Computed values

According to PBE0+SOC, Cd2Zn3S4Se in I-4m2 (using the Mg2Zn3S4Se cell parameters) has a computed band gap of 3.0 eV.

At the LDA level, MgCd2HgS4 in Pm (-1.2% axial strain in the [001] direction) shows an E_strained − E_unstrained of 0.418 meV atom⁻¹ and an axial stress under uniaxial loading (tensile positive) of -0.565 GPa.

According to r²SCAN, ZnSiN2 in P3m1 (pressure: 6 GPa) has a computed min. direct gap of 1.332 eV.

At the r²SCAN level, TiPdPtGa in F-43m shows a theoretical density of 11.55 g/cm3, an avg. NN distance rNN of 2.694 angstrom, a unit-cell edge length a of 6.222 angstrom and a mean bond length between the Pt site and its 8 nearest neighbours of 2.694 angstrom.

According to PBEsol+D3(BJ), Ca4Bi2O in I4/mmm (remark: without LO-TO splitting) has a highest Γ-point phonon frequency of 345 cm-1.

According to GGA-PBEsol, Al4C2SSe in I-4 (+3.6% shear, axes [100] and [001]) (remark: doubtful) has a static relative permittivity of 11.

According to GGA-PBEsol, Mn2Co4In3Ga3 in I4/mmm has a mean atomic volume of 14 Å3/atom.

According to GGA-PBEsol, YCrO3 in R-3c (using the LaCrO3 cell parameters) has a magnetization M of 0.6 Bohr magnetons per atom.

According to GGA-PBEsol, Pb4Cd2Se5Te in P-3m1 ((0001)-plane biaxial strain: +0.75%) has a mean atomic volume of 27 Å3/atom.

According to rVV10, Li2Al2SeTe3 in P3m1 has a minimum optical phonon frequency ω_min at the Γ point (imaginary modes negative) of -44.61 cm-1.

According to r²SCAN, Sn2Ge2STe3 in Pm has a direction-averaged hole mass mh (harmonic mean) of 0.647 m_0.

According to LDA, Mg2GaBiO6 in R3 (remark: doubtful: it includes the strain energy of another functional's geometry) has a ΔHf of -2.2 eV/atom.

According to rMS-RPBEl, LiZrNO in P-6m2 has a mean atomic volume of 12 Å3/atom.

According to HSE06, RuPSe in P2_1/c ((001)-plane biaxial strain: +1.5%) has a computed min. direct gap of 1.566 eV, an E_strained − E_unstrained of 9.329 meV atom⁻¹ and a half-trace of the in-plane stress tensor (compression negative) of 6.048 GPa.

At the TASK level, Pb3CdS2Se2 in R-3m shows a computed band gap of 1.5 eV.

At the GFN1-xTB (tight binding) level, W shows a mean atomic volume of 17 Å3/atom. Experiment gives it a volume of 15.85 Å³/atom (298 K, diffraction).